{"formula": "trigonal Li2SiCl6", "sg": "P-31m", "xc": "DFT (LDA)", "inverse absorption coefficient α⁻¹ at 30.4 nm from time-dependent density functional theory [nm]": 339.6, "inverse absorption coefficient α⁻¹ at 58.4 nm from time-dependent density functional theory [nm]": 10.2, "TDDFT reflectance at 30.4 nm [%]": 0.40, "TDDFT reflectance at 58.4 nm [%]": 11.9, "ratio of the absorption depth at 30.4 nm to that at 58.4 nm": 33.3}
{"formula": "trigonal aluminum arsenite (AlAsO3)", "sg": "P-31m", "xc": "r2SCAN+D4", "theoretical bandgap energy [eV]": 4.52}
{"formula": "tetragonal SnTaNF4", "sg": "P4", "xc": "DFT (r2SCAN)", "net magnetization [μ_B/atom]": 0.00}
{"formula": "Sm2Hf2O7 pyrochlore", "xc": "DFT (r2SCAN)", "remark": "4f moments left out", "net magnetization [μ_B/atom]": 0.00}
{"formula": "YSnSi", "sg": "Cmcm", "xc": "DFT (PBEsol)", "bulk resistivity at room temperature [μΩ-cm]": 15.5}
{"formula": "tetragonal germanium phosphide", "xc": "DFT (PBEsol)", "bulk resistivity at room temperature [μΩ-cm]": 5.5}
{"formula": "CsCl-type thallium(I) chloride", "xc": "hybrid DFT (HSE06)", "theoretical bandgap energy [eV]": 2.85, "measured": "band gap 3.22 eV (indirect)"}
{"formula": "orthorhombic LiHgI", "sg": "Cmcm", "xc": "r2SCAN+rVV10", "cell volume per atom [A^3/atom]": 27.3}
{"formula": "rhombohedral Ca2TiSnO6", "sg": "R3", "xc": "DFT (r2SCAN)", "calculated density [g/cm^3]": 4.77, "ΔE vs. competing phases [meV per atom]": 31, "E_coh [eV per atom]": 5.86}
{"formula": "orthorhombic ordered K0.5Li0.5Br", "sg": "Cmc21", "xc": "hybrid DFT (HSE06)", "theoretical Eg^dir [eV]": 5.70}
{"formula": "trigonal ErScWO6", "sg": "P312", "xc": "hybrid DFT (HSE06)", "remark": "4f levels left out", "theoretical bandgap energy [eV]": 4.98}
{"formula": "trigonal ZnThTeO6", "sg": "P-31c", "xc": "hybrid DFT (HSE06)", "cell volume per atom [A^3/atom]": 13.1}
{"formula": "hexagonal K3Ta3O6(BO3)2", "sg": "P-62m", "xc": "DFT (r2SCAN)", "ΔHf [eV per atom]": -2.87}
{"formula": "tetragonal dimanganese arsenide (Mn2As)", "sg": "P4/nmm", "xc": "DFT (r2SCAN)", "cell volume per atom [A^3/atom]": 15.7, "measured": "volume 14.86 Å³/atom (diffraction)"}
{"formula": "YbAg8", "sg": "I4/mmm", "xc": "DFT (r2SCAN)", "calculated density [g/cm^3]": 10.33, "E_coh [eV per atom]": 2.84, "N(EF) [per eV per atom]": 0.516}
{"formula": "KNa2B3O6", "sg": "C2", "case": "element: Na", "xc": "a learned potential, harmonic, on a structure that the potential relaxed and DFT didn't", "frequency of the softest zone-centre optic mode with a machine-learning interatomic potential (negative when imaginary) [1/cm]": -53, "ω_max(Γ) (MLIP, no LO-TO splitting) [1/cm]": 1589, "lowest phonon frequency at cell-doubling wavevectors from a machine-learning potential (negative if imaginary) [1/cm]": 12, "MLIP minimum phonon frequency ω_min (negative if imaginary, otherwise 0) [1/cm]": -53, "upper limit of the phonon spectrum predicted by an ML potential [1/cm]": 1589}
{"formula": "orthorhombic LaBi3O4Cl4", "sg": "Amm2", "xc": "HSE06, of the electrons alone, at long wavelengths", "birefringence": 0.232, "optical index n": 2.178}
{"formula": "monoclinic La2FePdO6", "sg": "C2/m", "xc": "r2SCAN, averaged at 300 K", "average hole effective mass [m_e]": 0.89}
{"formula": "monoclinic Y2Ti3MoO12", "sg": "P21", "xc": "DFT (r2SCAN)", "calculated density [g/cm^3]": 4.92, "ΔE vs. competing phases [meV per atom]": 1, "E_coh [eV per atom]": 6.73}
{"formula": "alumotantite (aluminium tantalate)", "xc": "DD-r2SCANH with spin-orbit coupling", "DD-r2SCANH minimum direct gap minus fundamental gap [eV]": 0.04}
{"formula": "tetragonal CaSn2Sb2Te", "sg": "P4/nmm", "xc": "DFT (r2SCAN)", "net magnetization [μ_B/atom]": 0.00}
{"formula": "calcite-type AlBO3", "sg": "R-3c", "xc": "r2SCAN+rVV10", "minimum optical vibrational frequency [1/cm]": 326, "maximum zone-center phonon frequency with LO-TO splitting [1/cm]": 1457, "total width of the hyperbolic bands [1/cm]": 587, "frequency of the softest polar mode [1/cm]": 341}
{"formula": "tetragonal NaAlS2", "sg": "I-42d", "xc": "r2SCAN+rVV10", "lowest optical phonon frequency ω_opt(Γ) [1/cm]": 99, "maximum zone-center phonon frequency with LO-TO splitting [1/cm]": 529, "average polar-mode frequency ⟨ω⟩ [1/cm]": 158}
{"formula": "Ni2P3S", "sg": "P-1", "case": "temperature: 300", "xc": "PET-MAD, anharmonic (SCPH), static frequency at 300 K, on a structure that the potential relaxed and DFT didn't", "lowest static optical phonon frequency at Γ (SCPH, ML potential, 300 K) [1/cm]": 72}
{"formula": "trigonal PbNi2I3Cl3", "sg": "P3", "xc": "r2SCAN+rVV10", "net magnetization [μ_B/atom]": 0.00}
{"formula": "Li3Au2I5", "sg": "C2221", "xc": "DFT (r2SCAN)", "calculated density [g/cm^3]": 5.05, "ΔE vs. competing phases [meV per atom]": 17, "E_coh [eV per atom]": 2.64}
{"formula": "orthorhombic TlGaAs2", "sg": "Pmn21", "xc": "r2SCAN+rVV10", "ΔHf [eV per atom]": -0.15}
{"formula": "YIrGe2", "sg": "Immm", "xc": "r2SCAN, with faces that a learned potential relaxed and DFT didn't", "E_form of a 5 nm particle from MLFF-relaxed slabs not re-relaxed in DFT [eV per atom]": -0.627}
{"formula": "triclinic HgPO2F2", "sg": "P-1", "xc": "vdW-DF3-opt2", "cell volume per atom [A^3/atom]": 16.3}
{"formula": "LiCu2NbS4", "sg": "P-42m", "xc": "r2SCAN+rVV10", "total (electronic + ionic) dielectric constant": 7.8}
{"formula": "rhombohedral perovskite mercury titanate", "sg": "R3c", "xc": "r2SCAN, for one domain at 0 K", "magnitude of d33 along [001] [pC/N]": 14.6}
{"formula": "tetragonal Pd4Pt5In2Sn", "sg": "P4/mmm", "xc": "DFT (r2SCAN)", "net magnetization [μ_B/atom]": 0.00}